We ran vdW-DF on the (11-20) AuAg surface (space group R-3m) (film thickness 4.3 Å) and found that its density of states within about 0.2 eV of the Fermi level is 0.296 states/eV per atom.
When the (100) orthorhombic SrZrO3 surface (space group Pnma) (film thickness 8.7 Å) is calculated with DFT-PBEsol, the ionization energy is 5.91 eV.
When a neutral Ti-on-Ge antisite (TiGe) in TiNiGe (space group Pnma) (relative to the pure elements, supercell of 24 atoms) is calculated with DFT-PBEsol, the formation energy is 2.93 eV.
When an atomically thin sheet of Ge3Si3P4As2 is calculated with DFT-PBE (remark: doubtful), the ionization energy is 5.65 eV.
We ran DFT-PBEsol on the (110) Hf6C5 surface (space group C2/m) (film thickness 4.7 Å) and found that its density of states within about 0.2 eV of the Fermi level is 0.687 states/eV per atom.
We ran DFT (LDA) on Bi2PCl2I (space group Pmn2_1) (remark: doubtful: it includes the strain energy of another functional's geometry) and found that its formation energy is -0.61 eV per atom.
We ran HSE06@PBE on CsYCdSe3 (space group Cmcm) and found that its calculated widest gap near the Fermi level is 3.121 eV and its calculated gap between filled and empty levels is 3.121 eV. When CsYCdSe3 (Cmcm) is measured, the optical gap is 2.54 eV (for light along the 11.1 Å axis, at an unstated temperature, by optical absorption, on a single crystal).
We ran DFT (LDA) on the (100) ordered Sc0.6In0.4N surface (space group C2/m) (film thickness 4.7 Å) and found that its work function is 4.00 eV.
We ran DFT-PBEsol on Ca3AgAu2PSb2 (space group Pm) and found that its density is 7.523 g/cm³, its mean distance to the nearest neighbour is 2.777 Å, its lattice constant a is 7.258 Å, its lattice constant b is 4.319 Å, its lattice constant c is 7.273 Å and its β of the conventional cell is 119.8 °.
We ran TPSS on a substitutional Ga impurity at the Ge site (GaGe) in ordered Si0.875Ge0.125 (space group P-43m) (substituted fraction x = 1/4) (remark: doubtful: it includes the strain energy of another functional's geometry) and found that its substitution energy is 0.55 eV.
When Zr8C3N5 (space group Cm) is calculated with DFT-PBEsol, the density of states within about 0.4 eV of the Fermi level is 0.277 states/eV per atom.
When the (110) cubic K3Sb surface (film thickness 11.9 Å) is calculated with HSE06@PBE, the calculated band gap is 0.87 eV. As measured, K3Sb (cubic, Fm-3m) has a band gap of 1.4 eV (p-type photocathode).